crystal & space group & system & experiment & method & remark & result \\
\hline
Nb2TaN3 & I4/mmm & - & - & RPBE & doubtful: it includes the strain energy of another functional's geometry & heat of formation -0.95 eV per atom \\
PbInSe & R-3m & - & - & r2SCAN+rVV10 & - & density of electronic states g(E) within roughly 0.2 eV on either side of the Fermi level 0.397 states/eV per atom \\
Hf2Si2PBr & P4mm & with the lattice vectors of Hf2Si2PCl & - & PBE & - & B_0 135 GPa \\
RuTl3F6 & Fm-3m & - & - & PBE & - & density of electronic states g(E) within roughly 0.2 eV on either side of the Fermi level 0.751 states/eV per atom; spin polarization P close to the Fermi level -100 %; largest on-site spin moment 0.832 μ_B \\
ZrN & P63/mmc & +0.5% uniaxial strain along [0001] & - & PBEsol+SOC & - & density of electronic states g(E) within roughly 0.2 eV on either side of the Fermi level 0.387 states/eV per atom; mean Fermi speed 4.570 10⁵ m/s \\
SnSiGeO6 & P1 & -1.5% (001) biaxial strain & - & HSE06@PBE & - & theoretical energy gap 4.92 eV \\
TaLaBa2O6 & R-3 & +1.5% (0001) biaxial strain & - & PW91 & - & theoretical minimum vertical band gap 3.704 eV \\
SnZrPb2O6 & Pmm2 & +3.6% (010) biaxial strain & - & PBEsol & - & electron effective mass 0.56 mₑ \\
CoAuSi4 & R-3m & +1.6% biaxial strain in the (10-10) plane, other dimensions held & - & PBE & - & mean nearest-neighbour distance 2.375 Å; shortest Co–neighbor distance in the first coordination shell 2.304 Å; distance from cobalt to the furthest atom in its first coordination sphere 2.397 Å \\
NaCl-type BaS & - & uniaxially strained by +2% along [001] & unstrained BaS (Fm-3m): highest zone-centre phonon = 150 cm⁻¹ (infrared reflection TO mode) & PBEsol & without LO-TO splitting & highest optical phonon frequency at Γ 152 cm-1 \\
CsBrF & I4/mmm & - & - & SevenNet-l3i5 (machine-learned potential) & - & volume 33.0 Å³ per atom \\
MgZn3O4 & Pm & -0.75% biaxial strain in the (010) plane & MgZn3O4 (alloy, P63mc): band gap = 3.83 eV (film, optical absorption) & PBEsol+D3 & - & theoretical energy gap 1.25 eV \\